Within GGA-PBEsol, Ni₂RuSc₄Zn in R-3m is found to have an elastic constant C33 of 187.9 GPa, an elastic constant C44 of 53.45 GPa, a Poisson's ratio (Hill average) of 0.301, a longitudinal speed of sound in a polycrystal of 5.565 km/s, a transverse speed of sound in a polycrystal of 2.969 km/s and an elastic Debye temperature of 391.1 K.
BrFPb in Cmcm was studied in rVV10, where its density equals 6.226 g/cm³, its mean distance to the nearest neighbour equals 2.628 Å, its lattice constant a equals 6.145 Å, its lattice constant b equals 11.73 Å, its lattice constant c equals 4.529 Å and its mean distance from the Pb site to its 3 nearest neighbours equals 2.435 Å.
Within OFR2, Fe₇Pt in Pmmm is found to have a calculated band gap of 0.00 eV.
C₇H₅Br₂NO₂ in P-1 (under an applied pressure of 1 GPa) was studied in r2SCAN+D3(BJ)-ATM, where its calculated smallest direct gap equals 2.946 eV.
H₆MnRb₃ in Fm-3m was studied in r2SCAN meta-GGA, where its calculated band gap equals 0.00 eV.
Within HISS, CaPd3B in Pm-3m is found to have a volume of 15.6 Å³/atom.
η-TiNi3 in P63/mmc was studied in r2SCAN meta-GGA, where its density of states within about 0.4 eV of the Fermi level equals 0.270 states/eV per atom.
AgCo₉Sn₂ in P-3m1 was studied in GGA-PBEsol, where its magnetic moment equals 1.03 μB/atom.
As measured, Sr2Nb2O7 ((110) layered perovskite, Cmc21) has a band gap of 4.1 eV. strontium pyroniobate in C2/m was studied in GW (G0W0 from HSE06), where its calculated band gap equals 6.65 eV.
Experiment gives unstrained In2S3 (I41/amd) a density of 4.63 g/cm³. Experiment gives unstrained In2S3 (R-3c) a = 6.561, c = 17.57 Å (diffraction). In2S3 in R-3c (-1% uniaxial strain along [11-20]) was studied in HSE06 hybrid DFT, where its lattice constant a equals 6.594 Å, its lattice constant c equals 17.71 Å, its density equals 4.906 g/cm³, its mean distance to the nearest neighbour equals 2.551 Å, its shortest distance from In to its first shell of neighbours equals 2.548 Å and its longest distance from In to its first shell of neighbours equals 2.718 Å.
Within r2SCAN meta-GGA, AuCsSe₂ in P4/mbm (under an applied pressure of 0.5 GPa) is found to have an electron effective mass of 0.55 m_e.
GeSe2 in Fdd2 (+2.4% biaxial strain in the (100) plane) was studied in PET-OMat-S+D3(BJ) (machine-learned potential), where its energy relative to the unstrained cell equals 3.374 meV/atom and its mean in-plane stress, positive in tension equals 0.723 GPa.
Within SevenNet-l3i5+D3(BJ) (machine-learned potential), O₂Rb₅RhSe in P4/mmm is found to have a volume of 31.9 Å³/atom.
C₂₆H₁₈Se₂ in P-1 (under an applied pressure of 0.5 GPa) was studied in r2SCAN+D3(BJ) (remark: without LO-TO splitting), where its highest zone-center phonon equals 3217 cm-1.
Ta3TiRh4Cu16 in P-43m (at 2 GPa) was studied in r2SCAN meta-GGA, where its lattice constant a equals 6.689 Å, its density equals 11.20 g/cm³, its mean distance to the nearest neighbour equals 2.487 Å, its shortest distance from Ta to its first shell of neighbours equals 2.773 Å, its longest distance from Ta to its first shell of neighbours equals 2.885 Å and its change in volume equals -0.947 %.
Ag₃Ni₂Ti₃ in R-3m was studied in r2SCAN meta-GGA, where its volume equals 15.2 Å³/atom.
Ge₄NiPd₂Pt in Pm was studied in r2SCAN+rVV10, where its density of states within about 0.2 eV of the Fermi level equals 0.284 states/eV per atom.
Ba₂CoNPt in P4/mmm (same cell size and shape as Ca₂CoPtN) was studied in GGA-PBEsol (remark: doubtful), where its magnetic moment equals 0.00 μB/atom.
Within r2SCAN meta-GGA, L12 Pd₃Ti in Pm-3m ((111) biaxial strain, ε = +2.4%) (remark: doubtful: the average over energy may be far from the value at the Fermi level itself, and can even change the other way) is found to have a density of states within about 0.2 eV of the Fermi level of 0.570 states/eV per atom and a mean Fermi velocity of 2.170 10⁵ m/s.
Within GGA-PBEsol, KAgC2N2 in R-3m is found to have a hole mass (harmonic mean over directions) of 2.713 m_e.
Within MACE-MPA-0 (machine-learned potential), BiGaO₄ in Cmmm (remark: without LO-TO splitting) is found to have a highest zone-center phonon of 601 cm-1.
AlBi₂GaN₅Sc in Cm was studied in PET-OMat-S (machine-learned potential), where its lowest optical phonon at the zone centre (negative if imaginary) equals 50.80 cm⁻¹.
Within HSE06 hybrid DFT, BaGeAs2O8 in C2/m is found to have a calculated smallest direct gap of 5.168 eV.
KNbS₃ in Amm2 (uniaxial [001] strain of -3.6%) was studied in optPBE-vdW (remark: doubtful: it relaxed to a cell whose proportions differ from the given one's by over 8%), where its calculated band gap equals 0.50 eV.
β-plutonium sesquioxide was studied in PET-OMat-S (machine-learned potential), where its bulk modulus equals 129 GPa.
Within CHGNet 0.3.0 (machine-learned potential), AlFeO₄ in I4₁md is found to have a volume of 9.7 Å³/atom.
Within SevenNet-l3i5 (machine-learned potential), Co2Cu3In5 in P3m1 (at 16 GPa) is found to have a volume of 15.6 Å³/atom.
AsHf₃P in Cmcm was studied in optB88-vdW, where its calculated band gap equals 0.00 eV.
N₃ScTi₂ in P-3m1 (same cell size and shape as ScHf₂N₃) was studied in HSE06 hybrid DFT, where its calculated band gap equals 0.00 eV.
AlAs₂B₅N₄ in R3 (same cell size and shape as B₅AlN₄P₂) was studied in GGA-PBEsol, where its calculated smallest direct gap equals 1.833 eV.
HgP₂ in P6₃/mmc (under biaxial strain of +3% in the (0001) plane, other dimensions fixed) was studied in r2SCAN+D3(BJ) (remark: doubtful: two programs disagree under rev-vdW-DF2), where its energy relative to the unstrained cell equals 16.82 meV/atom.
Within SG4, BiIn₆Ni₂Pd in Pm is found to have a density of states within about 0.2 eV of the Fermi level of 0.430 states/eV per atom.